(100)-oriented SrCdGeTe4 surface in P-42m, film thickness 12.6 Å by PBE → conduction band minimum below the vacuum level 4.80 eV
NiBr2 in R-3m, ultrathin sheet, 3 layers thick by LDA → conduction band minimum below the vacuum level 5.67 eV
(11-20)-oriented SnSiC2 surface in R3m, film thickness 10.0 Å by PBE → conduction band minimum below the vacuum level 4.58 eV
GaAlS3 in C2/m, (001) surface, 20.6 Å film by PBE → conduction band minimum below the vacuum level 5.16 eV
orthorhombic GeS in Pnma, ultrathin sheet, 1-layer by rev-vdW-DF2 → conduction band minimum below the vacuum level 3.52 eV; vs experiment: GeS (Pnma): electron affinity 4.11 eV (photoemission ionisation energy minus band gap)
(110)-oriented c-BN surface, film thickness 8.9 Å by PBEsol → conduction band minimum below the vacuum level 4.47 eV; vs experiment: BN (cubic, F-43m): electron affinity -0.3 eV
InGaTe2 in P63mc, sheet, 1 layer by r2SCAN+rVV10 (remark: doubtful) → conduction band minimum below the vacuum level 3.82 eV
CaFCl in P63/mmc, (11-20) surface, 7.9 Å film by PBE → conduction band minimum below the vacuum level 1.75 eV